{"formula": "Pr2PbN", "sg": "P63/mmc", "xc": "r2SCAN", "V/N [Å³ per atom]": 24.8}
{"formula": "ZrRu2C", "sg": "R-3m, rhombohedral", "xc": "r2SCAN", "V/N [Å³ per atom]": 14.1}
{"formula": "Au2BrCl", "sg": "Cmm2", "case": "temperature: 300, carriers: holes, doping: 19", "xc": "strained cells' stresses (r2SCAN+rVV10)", "AMSET input longitudinal modulus [GPa]": 31}
{"formula": "SnPO3F3", "sg": "P2/c, monoclinic", "xc": "r2SCAN+rVV10", "E_f [eV per atom]": -2.41}
{"formula": "K2Pd3O4", "sg": "Fmmm, orthorhombic", "xc": "r2SCAN", "net spin moment [Bohr magnetons per atom]": 0.00}
{"formula": "SrGa2SnO6", "sg": "R-3, rhombohedral", "xc": "HSE06", "E_f [eV per atom]": -2.10}
{"formula": "TiRuSn", "sg": "F-43m, cubic", "xc": "PBE", "theoretical density [g/cm^3]": 7.50, "decomposition energy (negative if stable) [meV atom⁻¹]": 298, "atomization energy per atom [eV per atom]": 5.27, "DOS at EF [per eV per atom]": 1.99}
{"formula": "Sn2SeBr2", "sg": "R-3m", "xc": "HSE06+D3", "computed energy gap [eV]": 1.13}
{"formula": "Sc3BC", "sg": "R-3m, rhombohedral", "xc": "r2SCAN", "decomposition energy (negative if stable) [meV atom⁻¹]": 30}
{"formula": "cesium hexafluoroniobate (CsNbF6)", "sg": "R-3, rhombohedral", "xc": "r2SCAN", "maximum zone-center phonon frequency without the nonanalytic correction [cm⁻¹]": 667, "position of the strongest Raman peak between 120 and 400 cm⁻¹ [cm⁻¹]": 271, "scattering efficiency S of the strongest band at Raman shifts from 120 to 400 cm⁻¹ [10⁻⁹ per cm and steradian]": 34.1, "total Raman efficiency S_tot in the 120–400 cm⁻¹ window without LO lines [10⁻⁹ per cm and steradian]": 55.9, "fraction of the full spectrum's integrated Raman intensity due to the strongest line from 120 to 400 cm⁻¹ [%]": 26}
{"formula": "CaNi4Si", "sg": "P-6m2, hexagonal", "xc": "r2SCAN", "net spin moment [Bohr magnetons per atom]": 0.00}
{"formula": "lithium hydride (LiH)", "sg": "Fm-3m, cubic", "xc": "a fit to the RPA's screening (on r2SCAN's bands)", "inverse screening length μ [Å⁻¹]": 1.17}
{"formula": "Pb2ZrTiO6", "sg": "I4mm", "xc": "HSE06 with spin-orbit coupling", "computed energy gap [eV]": 3.12}
{"formula": "AgMoO2(AsO4)", "sg": "Pnma, orthorhombic", "xc": "HSE06", "computed smallest direct gap [eV]": 3.30}
{"formula": "tantalum digermanide (TaGe2)", "sg": "Fddd, orthorhombic", "xc": "r2SCAN+rVV10", "V/N [Å³ per atom]": 17.9, "experimental value": "TaGe2 (P6222): volume 15.79 Å³/atom (diffraction)"}
{"formula": "LiCdPS4", "sg": "I-4, tetragonal", "xc": "r2SCAN+rVV10", "E_f [eV per atom]": -0.74}